[DFT-LDA] B2 AlNi [Pm-3m]: density of states within about 0.2 eV of the Fermi energy = 0.404 states/eV per atom, mean Fermi velocity ⟨v_F⟩ = 7.439 10⁵ m/s
[DFT (PBE)] IrMgP2 [R3m], under 3 GPa pressure: density of states within about 0.2 eV of the Fermi energy = 0.478 states/eV per atom, mean Fermi velocity ⟨v_F⟩ = 5.242 10⁵ m/s
[DFT (PBE)] CoPd [P-3m1]: density of states within about 0.2 eV of the Fermi energy = 0.866 states/eV per atom, mean Fermi velocity ⟨v_F⟩ = 3.700 10⁵ m/s, spin polarisation near the Fermi level = -59.04 %, maximum atom-resolved spin moment = 1.859 Bohr magnetons, intraband plasma frequency ω_p (isotropic average) = 5.988 eV, ω_p (basal plane) = 6.423 eV; vs measured: Co0.5Pd0.5 (alloy, Fm-3m): ordered moment 1.97 μB (for Co, magnetic diffuse neutron scattering)
[PBE+D3(BJ)] Pd3Se5Te [P3m1], at the lattice parameters of Pt3TeSe5: density of states within about 0.2 eV of the Fermi energy = 0.431 states/eV per atom
[rev-vdW-DF2] Al6NbTi [C2/m], (100) biaxial strain, ε = -1%: density of states within about 0.2 eV of the Fermi energy = 0.313 states/eV per atom, strain-induced change in total energy = 2.819 meV atom⁻¹, average in-plane normal stress (+ tensile, − compressive) = -3.041 GPa
[r2SCAN+rVV10] Te4Ti5 [I4/m], under 2 GPa pressure: density of states within about 0.2 eV of the Fermi energy = 0.688 states/eV per atom
[r2SCAN meta-GGA] CS2Ti2 [I4/mmm], under 2 GPa pressure (remark: doubtful): density of states within about 0.2 eV of the Fermi energy = 0.217 states/eV per atom
[RPBE] Al3CuNiRu3 [Amm2], (001) biaxial strain, ε = +0.5%: density of states within about 0.2 eV of the Fermi energy = 0.947 states/eV per atom
[r2SCAN meta-GGA] hexagonal BaVSe3 [P63/mmc], +2% biaxial strain in the (0001) plane: density of states within about 0.2 eV of the Fermi energy = 0.544 states/eV per atom, spin polarisation near the Fermi level = 89.36 %, maximum atom-resolved spin moment = 1.556 Bohr magnetons
[LDA (VWN)] AgCo2Ir [P4/mmm]: density of states within about 0.2 eV of the Fermi energy = 1.450 states/eV per atom, mean Fermi velocity ⟨v_F⟩ = 2.693 10⁵ m/s, spin polarisation near the Fermi level = -59.65 %, maximum atom-resolved spin moment = 1.834 Bohr magnetons
[optB86b-vdW] FePtPdNi [Pmmm], +2% uniaxial strain along [001]: density of states within about 0.2 eV of the Fermi energy = 0.911 states/eV per atom, mean Fermi velocity ⟨v_F⟩ = 2.862 10⁵ m/s, spin polarisation near the Fermi level = -60.53 %, maximum atom-resolved spin moment = 3.157 Bohr magnetons
[AM05] CNTiV [P4/mmm], at the lattice parameters of TiNbCN: density of states within about 0.2 eV of the Fermi energy = 0.608 states/eV per atom, mean Fermi velocity ⟨v_F⟩ = 4.268 10⁵ m/s